Simulation summary

cubic Zn3 Zr1 (Pm-3m); r²SCAN+rVV10; average volume per atom: 16.3 Å³/atom
monoclinic ordered Hf<sub>0.25</sub>Zr<sub>0.75</sub>O<sub>2</sub> (C2/m), at 4 GPa; DFT (LDA); average volume per atom: 10.3 Å³/atom
rhombohedral C1 Zr1 (R3m); DFT-PBEsol; average volume per atom: 16.0 Å³/atom; vs measured: C1 Zr1 (Fm-3m): volume 12.98 Å³/atom (298 K, diffraction)
monoclinic ordered CoGe<sub>1.75</sub>Si<sub>0.25</sub> (C2), -1.5% uniaxial strain along [100]; PET-OMat-S (machine-learned potential); average volume per atom: 14.3 Å³/atom
trigonal C1 Ge1 Si1 Sn1 (P3m1), at 4 GPa; DFT-PBEsol; average volume per atom: 17.5 Å³/atom
trigonal Hf1 O6 Zr2 (P-3m1); DFT-r2SCAN; average volume per atom: 10.9 Å³/atom
rhombohedral Cr1 Mn1 O3 (R3); PET-OMat-S (machine-learned potential); average volume per atom: 10.5 Å³/atom
hexagonal Ba3 Mn1 O9 Ru2 (P6<sub>3</sub>/mmc); PBE+U; average volume per atom: 14.2 Å³/atom
monoclinic Br2 Cl3 F3 (Cm), -1.2% uniaxial strain along [010]; DFT (LDA) (remark: doubtful: it relaxed to a cell whose proportions differ from the given one's by over 8%); average volume per atom: 18.6 Å³/atom
stishovite (SiO<sub>2</sub>); rigid-ion Morse (force field); average volume per atom: 8.4 Å³/atom; vs measured: volume 7.75 Å³/atom (diffraction)
rhombohedral Ba1 O6 Sr1 Ti2 (R3m), -1% biaxial strain in the (0001) plane; rigid-ion Morse (force field) (remark: doubtful); average volume per atom: 12.3 Å³/atom
Ga2NAs (Cm), -1% biaxial strain in the (001) plane; vdW-DF-cx; average volume per atom: 16.9 Å³/atom